Task: estimate the DFT-LDA result for a (100) film of Lu2Pd2In (about 8 Å thick (on the ordered crystal's own axes)).
Answer: work function φ 3.64 eV

Q: What does GGA-PBE give for the (100) surface plane of GaIn₂Te₃ [Immm, no. 71] (slab thickness = 4.3 Å)?
A: The work function φ is 4.71 eV.

Q: What does r2SCAN meta-GGA give for the (100) surface plane of IrTiSi₂ [Pmn2₁, no. 31] (slab thickness = 3.9 Å)?
A: The work function φ is 4.76 eV.

Task: estimate the GGA-PBEsol result for the (100) surface plane of Fe₂BaOS₂ [Pmmn, no. 59] (slab thickness = 7.7 Å).
Answer: work function φ 3.60 eV

Task: estimate the r2SCAN meta-GGA result for the (110) surface plane of NiCoGeSi [Pmm2, no. 25] (slab thickness = 4.4 Å).
Answer: work function φ 4.93 eV

Task: estimate the GGA-PBEsol result for the (112̄0) surface plane of Al₆NiPt₃ [P3m1, no. 156] (slab thickness = 6.2 Å).
Answer: work function φ 4.72 eV

Q: What does optB88-vdW give for the (10-10) surface of IrTe2 [P-3m1] (13.6 Å film)?
A: The work function φ is 4.89 eV.
Measurements on IrTe2 (P-3m1) find a work function of 5.3 eV (single crystal, (001) face, 298 K, photoemission secondary-electron edge).

Task: estimate the GGA-PBE result for the (112̄0) surface plane of MoCrCN [P3m1, no. 156] (slab thickness = 7.0 Å) (remark: doubtful).
Answer: work function φ 4.18 eV

Task: estimate the GGA-PBEsol result for the (101̄0) surface plane of AlNiZr [P6̄2m, no. 189] (slab thickness = 5.9 Å).
Answer: work function φ 3.68 eV

Q: What does optB88-vdW give for a sheet of 1T-TaS2 [P-3m1] (4 layers)?
A: The work function φ is 5.26 eV.
In the lab, TaS2 (P-3m1) shows a work function of 5.2 eV.

Q: What does rev-vdW-DF2 give for a sheet of vulcanite CuTe [Pmmn] (2 layers)?
A: The work function φ is 4.68 eV.

Task: estimate the r2SCAN+D3(BJ)+SOC result for the (110) surface plane of B2 AlRu [Pm3̄m, no. 221] (slab thickness = 8.5 Å).
Answer: work function φ 4.74 eV